## stannite CZGSe in I-42m
SCAN results
cell parameter a: 5.569 Å
c: 11.164 Å
expt.: a = 5.622, c = 11.06 Å (stannite, 300 K)

## D024 TiNi3
r2SCAN results
cell parameter a: 5.066 Å
c: 8.251 Å
expt.: a = 5.109, c = 8.319 Å (D0_24, 74.77 at.% Ni)

## beryllium (Be) in P63/mmc
HSEsol results
cell parameter a: 2.259 Å
c: 3.541 Å
expt.: a = 2.28, c = 3.58 Å (hcp, 298 K)

## SrSn2Se4 in Fdd2
vdW-DF2 results
cell parameter a: 22.518 Å
b: 22.241 Å
c: 15.185 Å
expt.: a = 21.892, b = 21.893, c = 13.547 Å (293 K, diffraction, on the paper's own axes)

## orthorhombic strontium plumbate in Pnma
r2SCAN+rVV10 results
cell parameter a: 5.992 Å
b: 8.326 Å
c: 5.854 Å
expt.: a = 5.951 Å (powder X-ray diffraction, on the paper's own axes)

## rock-salt TmAs in Fm-3m
rev-vdW-DF2 results
cell parameter a: 5.700 Å
expt.: a = 5.719 Å (NaCl structure)

## A15 vanadium-gallium
AM05 results
cell parameter a: 4.719 Å
expt.: a = 4.817 Å (A15)

## B2 MgAg
MS2 results
cell parameter a: 3.289 Å
expt.: a = 3.31 Å (β', powder, 295 K, slightly Ag-rich, 17.34 wt% Mg, X-ray diffraction)

## monoclinic lithium metazirconate in C2/c
PBE+D3 results
cell parameter a: 5.296 Å
b: 9.025 Å
c: 5.350 Å
lattice angle β: 111.18 degrees
expt.: a = 5.422, b = 9.022, c = 5.419 Å (neutron powder diffraction, on the paper's own axes)

## YGa in Cmcm
optB86b-vdW results
cell parameter a: 4.301 Å
b: 10.833 Å
c: 4.039 Å
expt.: a = 4.302, b = 10.86, c = 4.073 Å (diffraction, on the paper's own axes)

## chalcopyrite cadmium tin arsenide
HSE06 results
cell parameter a: 6.163 Å
c: 11.995 Å
expt.: a = 6.092 Å (chalcopyrite, X-ray diffraction)

## chiolite (Na5Al3F14)
rVV10 results
cell parameter a: 7.032 Å
c: 10.439 Å
expt.: a = 7.019, c = 10.41 Å (chiolite)